Relaxed structures from a DFT study of Mo on Al's site in MgAl2O4 (Fd-3m)

They can include metastable forms and reference structures, such as a clean host or a free molecule. Learned potentials proposed many of the starting structures, and made any amorphous part.

A periodic cell (Al23Mg12MoO48, charge -2, atomic moments summing to 0.9 μB), relaxed in r2SCAN with forces of up to 0.25 eV/Å left:
84
Lattice="-8.0847 -4.0424 4.0424 -4.0424 4.0424 8.0847 -4.0424 8.0847 -4.0424" pbc="T T T"
Al -3.964 6.146 -1.952
Al -6.069 8.086 -1.992
O -5.933 6.197 -1.899
O -9.896 3.992 -0.159
Al -8.008 4.04 -0.071
O -6.01 7.98 -0.069
Al -2.01 2.02 -0.006
O -7.937 5.904 0.037
Al -6.055 6.062 -0.002
O -4.173 6.22 -0.038
O -3.924 1.912 0.093
O -6.101 4.145 0.067
Mg -11.175 4.919 0.941
Mg -7.08 1.02 1.005
Mg -7.116 9.076 1.121
O -7.92 4.09 1.818
O -3.935 0.113 1.907
O -2.136 1.911 1.912
O -6.177 5.927 1.896
Al -8.146 5.979 1.95
O -8.338 7.8 1.854
O -10.1 2.039 2.019
Al -4.033 2.02 2.02
Al -6.041 4.039 1.99
O -10.095 6.044 2.021
Al -10.032 0.1 2.081
O -5.931 2.129 2.129
O -4.133 3.927 2.133
O -8.133 -0.113 2.175
O -12.275 3.993 2.222
Mg -5.041 -1.021 3.043
Mg -9.019 3.164 3.099
Mg -5.15 7.087 3.085
O -8.35 5.825 3.768
O -10.276 7.799 3.779
O -8.194 -1.942 3.924
O -4.144 2.128 3.947
O -5.947 3.939 3.93
O -9.945 -0.112 3.979
Al -8.075 -0.001 4.041
Al -6.057 2.02 4.047
Al -4.038 4.04 4.048
Al -10.164 5.985 3.978
Mo -8.076 8.082 4.042
O -6.206 0.11 4.104
Al -12.188 4.041 4.111
O -7.958 1.94 4.159
O -10.3 4.09 4.199
O -12.083 5.901 4.183
O -7.803 10.34 4.314
Mg -11.111 1.019 5.04
Mg -7.089 5.122 5.025
Mg -11.004 9.08 4.998
O -8.018 0.111 5.907
O -6.171 1.884 5.947
O -10.224 5.924 5.942
Al -6.12 -0.102 6.002
O -12.052 4.142 6.016
O -3.922 4.142 5.956
Al -14.109 8.087 6.049
Al -8.071 2.021 6.059
Al -10.129 4.038 6.076
Al -12.119 6.062 6.063
O -12.186 7.983 6.109
O -9.988 2.129 6.186
O -8.188 3.94 6.169
O -14.014 6.2 6.183
O -5.938 6.198 6.179
O -7.814 8.367 6.23
Mg -9.036 7.09 6.962
Mg -9.072 -1.023 7.078
Mg -5.021 2.962 7.101
O -12.154 6.223 7.942
O -8.173 2.13 7.972
O -9.986 3.927 7.985
Al -10.097 2.02 8.084
Al -8.071 4.043 8.077
Al -14.073 6.14 8.146
O -10.208 0.112 8.182
O -12.022 1.91 8.195
O -6.163 4.144 8.196
O -13.961 4.326 8.346
O -10.206 1.911 9.982
Al -12.123 2.018 10.108
